Computed values

Q: What does WC give for PtCrO2 (C2/m)?
A: The mean density of states in a window of roughly ±0.4 eV centred on EF is 0.181 states/eV per atom and the largest single-site spin moment (m_max) is 2.373 Bohr magnetons.

Task: estimate the DFT (LDA) result for HgCl (I41/amd).
Answer: theoretical bandgap 0.00 eV
As measured, HgCl (I4/mmm) has a band gap of 3.5 eV.

Task: estimate the SCAN result for RhCu (P-6m2) (-2% (0001) biaxial strain) (remark: doubtful: the run may have ended in a false, metastable or unconverged electronic or spin state).
Answer: mean density of states in a window of roughly ±0.2 eV centred on EF 1.243 states/eV per atom, ⟨vF⟩ 2.944 10⁵ m/s, largest single-site spin moment (m_max) 0.000 Bohr magnetons and E(ε) − E(0) 25.48 meV atom⁻¹

Q: What does PET-OMAD-S (machine-learned potential) give for In2Ga3NAs4 (R3m)?
A: The volume per atom is 22.5 Å³/atom.

Task: estimate the PET-OMat-S (machine-learned potential) result for monoclinic LiYO2 (-1.2% (001) biaxial strain).
Answer: E(ε) − E(0) 1.900 meV atom⁻¹ and average in-plane stress (σxx + σyy)/2 (tensile > 0) -1.910 GPa

Q: What does DFT-PBE give for tetragonal zinc difluoride?
A: The ΔHf is -2.35 eV/atom.
Experiment gives it a formation enthalpy of -764.4 kJ/mol (298 K, fluorine bomb calorimetry).

Q: What does DFT-PBEsol give for Fe4CoPt2Ni (Amm2) (+5.4% shear deformation between [001] and [010])?
A: The average nearest-neighbour interatomic distance is 2.468 Å, the minimum first-shell distance around Co is 2.393 Å and the largest Co–ligand distance in the first coordination shell is 2.743 Å.

Task: estimate the DFT-PBEsol result for Sn4Ge3Si3 (R3m) (+1.8% shear deformation between [11-20] and [0001]).
Answer: theoretical bandgap 0.00 eV

Q: What does revPBE give for ScPb2TaO6 (Amm2) (remark: doubtful: it includes the strain energy of another functional's geometry)?
A: The ΔHf is -2.22 eV/atom.

Task: estimate the revPBE+D3(BJ) result for wurtzite zinc(II) sulfide (remark: without LO-TO splitting).
Answer: highest phonon wavenumber at q = 0 (without LO–TO splitting) 349 1/cm
Measurements on ZnS (F-43m) find a highest zone-centre phonon of 276.9 cm⁻¹ (inelastic neutron scattering at room temperature).

Task: estimate the rigid-ion Morse (force field) result for magnesium metasilicate ilmenite (-3% (0001) biaxial strain).
Answer: E(ε) − E(0) 27.23 meV atom⁻¹ and average in-plane stress (σxx + σyy)/2 (tensile > 0) -16.61 GPa

Task: estimate the DFT (r2SCAN) result for Cd4HfSnO8 (P2/m) (5 GPa).
Answer: average electron effective mass 0.23 m_e